Calculated properties

V₄ZnGeC₂ (space group P-6m2) by GGA-PBEsol => volume 12 Å³ per atom
CsBrF₂ (space group R-3m), (0001)-plane biaxial strain: +1.5% by GGA-PBEsol => static permittivity 9
Ga3AlAs2Sb2 (space group P3m1), -3% biaxial strain in the (11-20) plane, other dimensions held by optPBE-vdW => energy relative to the unstrained cell 20.58 meV/atom, mean in-plane stress, positive in tension -4.272 GPa
PtAl₄Sn intermetallic (space group P4/mmm) by r²SCAN => density of states within about 0.2 eV of the Fermi level 0.238 states/eV per atom, Drude plasma energy (mean over directions) 4.516 eV, Drude plasma energy (in the basal plane) 4.368 eV, Drude plasma energy (along c) 4.798 eV, resistivity times mean free path, ρλ (mean over directions) 20.63 10⁻¹⁶ Ω m², resistivity times mean free path, ρλ (in the basal plane) 22.55 10⁻¹⁶ Ω m²
Cu₃Sn intermetallic (space group P6₃/mmc) by HISS => calculated band gap 0.0 eV [experiment: Cu3Sn (phase not stated): band gap 0 eV (a metal, no gap)]
barium aluminum tantalum oxide Ba₂AlTaO₆ (space group Fm-3m) by GGA-PBEsol => volume 13 Å³ per atom
SnCd₄Se₂Te₃ (space group R3m) by r²SCAN => calculated band gap 0.0 eV
HfAgGa (space group P-6m2), on the lattice of HfPdGa by GGA-PBEsol => density of states within about 0.2 eV of the Fermi level 0.551 states/eV per atom, mean Fermi velocity 4.633 10⁵ m/s
Mg₅S₃Se₂ (space group Cm) by HSE => calculated smallest direct gap 3.884 eV
lanthanum yttrium aluminum oxide La₂YAlO₆ (space group R-3) by r²SCAN (remark: without LO-TO splitting) => top optical phonon 693 cm⁻¹
Li₂ReBr₅Cl (space group P1) by rVV10 (remark: not the ground state) => shear modulus (Hill average) 10.38 GPa, Young's modulus (Hill average) 26.44 GPa, highest zone-centre vibration of the computed cell 283.3 cm⁻¹, largest spin moment on one atom 2.023 μB, energy of mixing from Li2ReCl6 and Li2ReBr6 in the R-3 structure 2.417 meV/atom, Poisson's ratio (Hill average) 0.273
MgCd2ZnS4 (space group P-42m) by r²SCAN => hole mass (harmonic mean over directions) 0.472 m_e, highest zone-centre vibration of the computed cell 340.5 cm⁻¹, energy of mixing from Mg3ZnS4 and Cd3ZnS4 in the P-43m structure 0.616 meV/atom
Rb2MoF4Br2 (space group I4/mmm) by HSE (remark: without LO-TO splitting) => top optical phonon 597 cm⁻¹
Ni₃In₂Sn intermetallic (space group P6/mmm) by SG4 => volume 17 Å³ per atom
cesium zirconium bromide Cs₂ZrBr₆ (space group P-3m1) by rMGGAC => calculated band gap 3.4 eV [experiment: Cs2ZrBr6 (Fm-3m): optical gap 3.76 eV (nanostructure, UV-visible absorption onset)]
barium rhodium silicide BaRh₂Si (space group R-3m) by GGA-PBEsol => energy of formation -0.6 eV per atom
rhombohedral BS by r2SCAN+rVV10 => calculated smallest direct gap 3.422 eV
OsPdP (space group F-43m), on the lattice of OsPdAs by HSE => lowest optical phonon at the zone centre (negative if imaginary) 185.9 cm⁻¹
AlAsGeSe (space group P3m1), on the lattice of AlAsSiSe by HSE06+D3 => mean distance to the nearest neighbour 2.424 Å, mean distance from the Ge site to its 4 nearest neighbours 2.435 Å
Ca3Al3Si2TaO14 (space group P321) by HSE => density 4.006 g/cm³, mean distance to the nearest neighbour 1.790 Å, lattice constant a 8.033 Å, lattice constant c 4.913 Å, mean distance from Al to its 4 nearest neighbours 1.769 Å [experiment: density 4.04 g/cm³ (langasite type, single crystal, 298 K)]
TaNi₆Tl intermetallic (space group P4/mmm) by GGA-PBEsol => lowest optical phonon at the zone centre (negative if imaginary) 91.61 cm⁻¹
H₄PbNCl₃ (space group R3) by PET-MAD-S 1.6 (machine-learned potential) (remark: without LO-TO splitting) => top optical phonon 3347 cm⁻¹
zinc-blende GaN (space group F-43m), +2.25% uniaxial strain along [111], other dimensions held by GGA-PBEsol => energy relative to the unstrained cell 6.688 meV/atom, uniaxial stress, positive in tension 8.401 GPa
IrTeBr (space group P3m1), same cell size and shape as IrTeCl by rev-vdW-DF2 => lowest optical phonon at the zone centre (negative if imaginary) 121.9 cm⁻¹